Computed values

When the (110) facet of CoScTe in F-43m (film thickness 4.3 Å) is calculated with DFT-PBE, the mean NN distance is 2.366 angstrom, the z_max − z_min of the slab's atomic positions is 2.466 angstrom and the shortest interatomic distance d_min is 2.255 angstrom. When the Pt_{i}^× defect in AsCdPt5 in P4/mmm (28 atoms per supercell) is calculated with DFT-PBE, the largest displacement of a host atom is 0.127 angstrom. When monoclinic molybdenum ditelluride is calculated with PBE+D3(BJ), the average volume per atom is 24.2 Å³/atom. In experiments on MoTe2 (P63/mmc), the volume is 24.96 Å³/atom (diffraction). We ran DFT-PBEsol on Ti3CoPd2Ge3 in Amm2 and found that its electronic density of states near the Fermi level (within about 0.4 eV) is 0.748 states/eV per atom and its formation energy referenced to the P31m phases of TiPdGe and TiCoGe is 9.509 meV/atom. We ran DFT-PBEsol on CGe9Sn2 in Cm and found that its mean Sn–neighbor distance (4 nearest neighbors) is 2.633 angstrom and its mean C–neighbor distance (4 nearest neighbors) is 2.060 angstrom. We ran rVV10 on an atomically thin sheet of ReS3TeW in P21/m (2-layer stack) and found that its cleavage energy E_cl is 0.49 J m⁻². When K2SbNbO6 in Fm-3m is calculated with SevenNet-0 (machine-learned potential), the ΔH_f is -2.03 eV/atom. When Ba4O12SbScTa2 in P4/mmm is calculated with DFT-PBEsol, the average volume per atom is 14.3 Å³/atom.